When Ba2InSbO6 in Fm-3m is calculated with DFT (r2SCAN), the static k value is 18.2. In experiments on Ba2InSbO6 (tetragonal), the static permittivity is 15.2 (at 1 MHz).

We ran r²SCAN and r²SCAN+rVV10 on Sr5BaS6 in C2/m and found that its static k value is 10.8.

We ran DFT (r2SCAN) on Ba2B2O5 in P21/c and found that its static k value is 8.8.

When CdBeGe2As4 in I-4 is calculated with DFT (r2SCAN), the static k value is 14.7.

We ran DFT (r2SCAN) on α-cesium fluorosulfite and found that its static k value is 5.5.

We ran r²SCAN and r²SCAN+rVV10 on Pd3Rb2Se4 in Fddd and found that its static k value is 9.9.

We ran r²SCAN and HSE06 on GaMnGd3S7 in P6_3 and found that its static k value is 16.7.

When CoFe2P3O12 in R-3c is calculated with r²SCAN+U and HSE06, the static k value is 12.8.

We ran r²SCAN+U and HSE06 on NaFe(SO4)2 in C2/m and found that its static k value is 8.8.

When Na2CdPO4F in Pnma is calculated with DFT (r2SCAN), the static k value is 6.6.

When AlInTeO6 in P-31c is calculated with DFT (r2SCAN), the static k value is 10.5.

We ran DFT (r2SCAN) on ordered Mg0.5Zn0.5WN2 in P-3m1 and found that its static k value is 21.6.

We ran r²SCAN and r²SCAN+rVV10 on 2H ε-gallium selenide and found that its static k value is 9.0. As measured, GaSe (P-6m2) has a static permittivity of 9.8 (in the basal plane, infrared channel spectra).

We ran r²SCAN+U and HSE06 on W2Mg4O9 in C2/c and found that its static k value is 12.4.

When PdMnCuO4 in Imma is calculated with PBEsol+U, the static k value is 22.7.

When Ca2PbO4 in Pbam is calculated with DFT (r2SCAN), the static k value is 13.6.